InBi (P-6m2, no. 187), +2% uniaxial strain along [0001] | TM (remark: doubtful: it relaxed to a cell whose proportions differ from the given one's by over 8%) | mean atomic volume: 28 Å³/atom [experiment: unstrained InBi (P4/nmm): volume 29.88 Å³/atom (diffraction)]
LaNi2Si2N (P4/mmm) | GGA-PBEsol | calculated electronic band gap: 0.0 eV
AgAuS2 (C2/m, no. 12) | r2SCAN+D3(BJ) | shortest center-to-vertex distance in the Au coordination polyhedron: 2.374 Å | distance from gold to the furthest atom in its first coordination sphere: 2.374 Å
In4AlN4As (R3m, no. 160) | SG4 | calculated electronic band gap: 0.0 eV
Y2CoMoO6 (R-3) | r²SCAN (remark: not the ground state) | net magnetic moment μ: 0.4 μB per atom
Cu3As (Pm-3m, no. 221) | LDA | mean atomic volume: 22 Å³/atom [experiment: Cu3As (P-3c1): volume 13.48 Å³/atom (diffraction)]
Cs2SrBe2F8 (R-3m, no. 166) | SevenNet-0+D3(BJ) (machine-learned potential) | single-crystal elastic constant C11: 41.83 GPa | single-crystal elastic constant C12: 43.30 GPa | single-crystal elastic constant C13: 17.74 GPa | single-crystal elastic constant C33: 44.52 GPa | single-crystal elastic constant C44: 17.40 GPa
ramsdellite-type TiO2, +2.4% uniaxial strain along [001] | HSE | mean atomic volume: 11 Å³/atom [experiment: unstrained TiO2 (Pnma): volume 11.43 Å³/atom (diffraction)]
TiPdNi4 (F-43m, no. 216), +1.2% uniaxial strain along [001] | PET-OMat-S (machine-learned potential) | strain energy: 1.167 meV/atom | uniaxial stress σ (positive in tension): 2.522 GPa
IrCu3 (C2/m) | SevenNet-0 (machine-learned potential) | enthalpy of formation: 0.1 eV atom⁻¹
CCrMo (P3m1, no. 156) | PET-OMat-S (machine-learned potential) | softest optical mode frequency at q = 0 (negative if unstable): 64.66 cm⁻¹
GaAlO3 (R3m, no. 160) | LDA | mean atomic volume: 9 Å³/atom